Task: estimate the B3LYP result for SnHgS2 [P3m1] (uniaxially strained by +1% along [11-20]).
Answer: calculated energy band gap 1.1 eV

Q: What does DD-r²SCANH give for SrCaNI [R-3m]?
A: The calculated energy band gap is 3.8 eV.

Task: estimate the TASK result for Hg4ZnS4Se [R3m].
Answer: calculated energy band gap 0.6 eV

Task: estimate the DD-r²SCANH result for rock-salt SrO [Fm-3m].
Answer: calculated energy band gap 6.1 eV
Experimentally, it has a band gap of 5.8 eV.

Task: estimate the HSE06 result for BaNiSn3 [I4mm] (+1% biaxial strain parallel to (001)).
Answer: calculated energy band gap 0.0 eV

Task: estimate the vdW-DF3-opt2 result for Au3Ge [Pm-3m].
Answer: calculated energy band gap 0.0 eV

Task: estimate the HSE06 result for Zr6C5 [C2/m] (at the lattice parameters of Ti6C5).
Answer: calculated energy band gap 0.0 eV

Task: estimate the PBEsol result for RbLaSnBr6 [P312] (ε_biax = +2% in the (11-20) plane, all other strains zero).
Answer: calculated energy band gap 3.1 eV

Q: What does MS-PBEl give for Si [Pbam]?
A: The calculated energy band gap is 1.3 eV.
Experiment gives Si (cubic, Fd-3m) a band gap of 1.11 eV.

Task: estimate the GW (G0W0@HSE06) result for calcite (CaCO3) (ε_biax = +2.25% in the (10-10) plane, all other strains zero).
Answer: calculated energy band gap 8.4 eV

Q: What does rev-vdW-DF2 give for SiP [P-3m1]?
A: The calculated energy band gap is 0.2 eV.
As measured, SiP (Cmc21) has a band gap of 1.71 eV.

Task: estimate the rSCAN result for GeSi3 [R3m].
Answer: calculated energy band gap 0.7 eV

Task: estimate the r²SCANh result for chalcopyrite AgInSe2 [I-42d] (+0.5% biaxial strain parallel to (110)).
Answer: calculated energy band gap 1.0 eV
In experiments on unstrained AgInSe2 (chalcopyrite, I-42d), the band gap is 1.2 eV (298 K).

Q: What does HSE06 give for TaNbAl4 [F-43m] (at the lattice parameters of ZrNbAl4)?
A: The calculated energy band gap is 0.0 eV.

Task: estimate the HSE03 result for PtIr2Cu3 [P-6m2] (+1.5% biaxial strain parallel to (0001)).
Answer: calculated energy band gap 0.0 eV

Task: estimate the r²SCAN result for WFe3 [Pm-3m].
Answer: calculated energy band gap 0.0 eV